First-principles data

- orthorhombic Bi2SiO5 (Cmcm): HSE06 calculated E_g 4.0 eV
- trigonal Ga2MgAs2Se2S2 (P-3m1): HSE06 calculated E_g 1.0 eV
- K2PtI6 (Fm-3m): HSE06 calculated E_g 1.1 eV; vs experimental value: K2PtI6 (P4/mnc): band gap 1.36 eV (powder)
- tetragonal W2PbBaO8 (I-4): DD-r2SCANH with spin-orbit coupling calculated E_g 5.6 eV
- monoclinic VMg2N3 (C2/m): evGW0 calculated E_g 0.9 eV
- ZrNb3C4 (P-3m1): r2SCAN calculated E_g 0.0 eV
- orthorhombic Ba2Tl2O5 (Pnma): HSE06 calculated E_g 1.2 eV
- orthorhombic GaTeCl (Pnnm): HSE06 calculated E_g 3.0 eV